{"compound": "NiRu2Lu3", "space_group": "P4/mmm", "method": "DFT (PBEsol)", "bulk modulus [GPa]": 128}
{"compound": "GaB4As5", "space_group": "Imm2", "method": "DFT (PBEsol)", "bulk modulus [GPa]": 121}
{"compound": "calcium zirconate", "space_group": "R-3", "method": "DFT (PBEsol)", "bulk modulus [GPa]": 136, "experiment": "CaZrO3 (Pnma): bulk modulus 154 GPa (high-pressure diffraction)"}
{"compound": "AuPd2Co3Y6C3", "space_group": "C2/m", "method": "PET-OMat-S (machine-learned potential)", "bulk modulus [GPa]": 112}